Computed values

According to ωB97X, SO2Cl2 (space group Fdd2) (at 4 GPa) has a calculated band gap of 11.15 eV. Experimentally, ScRh (Pm-3m) has a volume of 16.45 Å³/atom (diffraction). At the PET-OMat-S (machine-learned potential) level, B2 ScRh (space group Pm-3m) shows a volume of 16.9 Å³/atom. According to PET-MAD-S 1.6 (machine-learned potential), MgInB$_4$ (space group #191) (remark: doubtful: it relaxed to a cell whose proportions differ from the given one's by over 8%; without LO-TO splitting) has a highest zone-center phonon frequency of 773 cm-1. At the SevenNet-l3i5 (machine-learned potential) level, Fe$_2$Pt$_3$Ni$_7$ (space group #12) shows a shear modulus (Hill average) of 71.55 GPa, a Young's modulus (Hill average) of 190.9 GPa, a Poisson's ratio (Hill average) of 0.334, a longitudinal speed of sound in a polycrystal of 4.789 km/s, a transverse speed of sound in a polycrystal of 2.391 km/s and an elastic Debye temperature of 346.4 K. At the DFT (r2SCAN) level, ScCoTiSi$_2$ (space group #12) shows a volume of 14.8 Å³/atom. According to hybrid DFT (HSE06), MgY$_2$GaO (space group #123) (remark: doubtful: it includes the strain energy of another functional's geometry) has a formation energy of -1.40 eV/atom. According to DFT-PBEsol, W$_2$MnPtNi$_2$ (space group #99) (remark: not the ground state) has a calculated band gap of 0.00 eV. At the DFT-PBEsol level, TiGa$_2$ (space group #65) (uniaxially strained by +2.4% along [010]) shows a density of states within about 0.2 eV of the Fermi level of 0.441 states/eV per atom, an energy relative to the unstrained cell of 4.104 meV/atom and a uniaxial stress, positive in tension of 3.833 GPa. At the DFT (r2SCAN) level, Ga$_2$B$_2$NP$_3$ (space group #156) shows a formation energy of 0.13 eV/atom. According to DFT (LDA), CaPb$_2$S$_3$ (space group #164) has a hole mass (harmonic mean over directions) of 0.217 m_e, a shear modulus (Hill average) of 35.99 GPa, a Young's modulus (Hill average) of 91.37 GPa, an elastic constant C11 of 109.2 GPa, an elastic constant C12 of 35.35 GPa and an elastic constant C13 of 51.45 GPa. According to DFT-PBEsol, Mg$_2$ZnBN$_3$ (space group #194) has a bulk modulus of 117 GPa. According to DFT (r2SCAN), Sr$_4$TeSe$_3$ (space group #74) has a hole mass (harmonic mean over directions) of 0.451 m_e and an energy relative to the P4/mmm order of -1.435 meV/atom. At the hybrid DFT (HSE06) level, LiFeBr$_2$I$_2$ (space group #5) (under biaxial strain of +1.5% in the (001) plane, other dimensions fixed) shows a mean distance to the nearest neighbour of 2.458 Å, a shortest distance from I to its first shell of neighbours of 2.553 Å and a longest distance from I to its first shell of neighbours of 2.826 Å. At the vdW-DF-cx level, KGaSnS$_4$ (space group #82) shows a mean electron effective mass of 0.48 m_e. At the PET-OMat-S (machine-learned potential) level, TaCr$_8$ (space group #139) (+3.38% [100]/[001] shear strain) shows an energy relative to the unstrained cell of 3.928 meV/atom and a shear stress of 3.001 GPa. At the sX-LDA level, MgHg2ZnTe4 (space group I-4) (on the lattice of CdHg2ZnTe4) shows a calculated band gap of 1.10 eV. At the HSE06+D3 level, W$_2$SSe$_2$Te (space group #156) (biaxially strained by -0.8% in the (0001) plane) shows a lattice constant a of 3.259 Å, a lattice constant c of 13.30 Å, a density of 9.299 g/cm³, a mean distance to the nearest neighbour of 2.505 Å, a shortest distance from W to its first shell of neighbours of 2.410 Å and a longest distance from W to its first shell of neighbours of 2.679 Å. At the DFT (r2SCAN) level, Sn$_2$Ge$_5$Te$_7$ (space group #166) (uniaxially strained by +1% along [0001]) shows a mean transverse strain of -0.246 %. At the hybrid DFT (HSE06) level, Ba$_2$Lu$_2$O$_5$ (space group #12) shows a calculated band gap of 4.72 eV. According to PET-OMat-S (machine-learned potential), Ti2FePt9 (space group P4/mmm) (remark: not the ground state; without LO-TO splitting) has a highest zone-center phonon frequency of 240 cm-1. According to SevenNet-0 (machine-learned potential), InGa$_5$Sb$_3$As$_3$ (space group #25) (remark: without LO-TO splitting) has a highest zone-center phonon frequency of 206 cm-1. According to r2SCAN+rVV10, Al5WCo4 (space group P4/mmm) has a formation energy of -0.39 eV/atom. According to DFT-PBEsol, La$_4$InGa$_3$O$_{12}$ (space group #2) has a hole mass (harmonic mean over directions) of 2.531 m_e, a shear modulus (Hill average) of 71.65 GPa, a Young's modulus (Hill average) of 187.8 GPa, a Poisson's ratio (Hill average) of 0.310 and a longitudinal speed of sound in a polycrystal of 6.008 km/s. According to LAK, Ta2W5 (space group C2/m) (+3% biaxial strain in the (001) plane) has a calculated band gap of 0.00 eV.